First-principles data

Mg2GeO4 in No. 227 was studied in HSE06, where its calculated energy band gap equals 5.22 eV. Experiment gives Mg2GeO4 (spinel, Fd-3m) an optical gap of 5.1 eV (film, spectroscopic ellipsometry). SnWO4 in C2 was studied in DD-r²SCANH with spin-orbit coupling, where its calculated energy band gap equals 3.23 eV. When SnWO4 (β, cubic, P213) is measured, the band gap is 2.6 eV. TiMoNi2B2 in P21/m was studied in HSE06, where its calculated energy band gap equals 0.00 eV. BiSrCs in No. 129 (start: r²SCAN) was studied in GW (G0W0@r²SCAN), where its calculated energy band gap equals 1.85 eV. Within HSE06, MgCl2O8 in No. 147 is found to have a calculated energy band gap of 7.72 eV. Within r2SCAN, Ti2SrBaO6 in No. 160 is found to have a calculated energy band gap of 2.63 eV. In experiments on Ba0.5Sr0.5TiO3 (alloy, Pm-3m), the optical gap is 3.2 eV (film, spin-coated at 8000 rpm on Si, annealed at 850 C, Tauc plot from reflectance). Al2Ru in No. 139 was studied in PBEsol, where its calculated energy band gap equals 0.00 eV. In the lab, Al2Ru (Fddd) shows a band gap of 0.3 eV (polycrystal, 95% dense, Arrhenius fit of resistivity above 500 K). NiBa2Si2 in No. 63 was studied in HSE06, where its calculated energy band gap equals 0.23 eV. OsTi5As2 in No. 140 was studied in PBE, where its calculated energy band gap equals 0.00 eV. Within r2SCAN, Ru3Co5P4 in No. 6 is found to have a calculated energy band gap of 0.00 eV. Within r²SCANh, spinel Al2ZnS4 is found to have a calculated energy band gap of 3.51 eV. When it is measured, the band gap is 3.5 eV (single crystal, 300 K, optical absorption edge). Within HSE06, NaCsS in No. 198 is found to have a calculated energy band gap of 3.09 eV. K3LaSb2 in Ibam was studied in HSE06, where its calculated energy band gap equals 1.74 eV. Dy4O7BCl in No. 14 was studied in r²SCAN+rVV10 (remark: 4f levels left out), where its calculated energy band gap equals 5.29 eV. Within r²SCAN+U, U2CeO6 in No. 139 is found to have a calculated energy band gap of 0.00 eV. TiLi2S3 in No. 12 was studied in HSE06, where its calculated energy band gap equals 1.59 eV. NaGd2IrS2 in P-3m1 was studied in r2SCAN, where its calculated energy band gap equals 0.78 eV. Within r2SCAN, Sn2In3Fe2Hf4 in No. 10 is found to have a calculated energy band gap of 0.00 eV. Within PBE, ScPrSi in No. 139 (remark: 4f levels left out) is found to have a calculated energy band gap of 0.00 eV. Within an optimally tuned hybrid with spin-orbit coupling, Sr(HSO4)2·H2O in C2 is found to have a calculated energy band gap of 10.10 eV. TcIrFe2O8 in No. 44 was studied in r2SCAN, where its calculated energy band gap equals 0.00 eV. Within HSE06, La2PbI2 in No. 166 is found to have a calculated energy band gap of 0.49 eV. NaKS in No. 62 was studied in HSE06, where its calculated energy band gap equals 3.61 eV. GeNCl in No. 29 was studied in DD-RSH-CAM with spin-orbit coupling, where its calculated energy band gap equals 6.60 eV. Within HSE06, BiLu4O4Br in No. 65 is found to have a calculated energy band gap of 1.81 eV. YNaCl4 in No. 13 was studied in r²SCANh, where its calculated energy band gap equals 6.01 eV. CsP3O8 in P1 (start: r²SCAN) was studied in GW (G0W0@r²SCAN), where its calculated energy band gap equals 8.96 eV. Within DD-r²SCANH with spin-orbit coupling, CuLuO2 in No. 166 is found to have a calculated energy band gap of 4.51 eV. CrLa2O6 in No. 68 was studied in HSE06, where its calculated energy band gap equals 3.13 eV. Experiment gives CrLa2O6 (C2/c) a band gap of 2.39 eV (powder, diffuse reflectance absorption edge). Hf4CdBa3O12 in No. 139 was studied in HSE06, where its calculated energy band gap equals 4.62 eV. LuLaRb2O4 in No. 164 was studied in HSE06, where its calculated energy band gap equals 5.01 eV. Within r2SCAN, TiNiP in P63/mmc (no spin) is found to have a calculated energy band gap of 0.00 eV.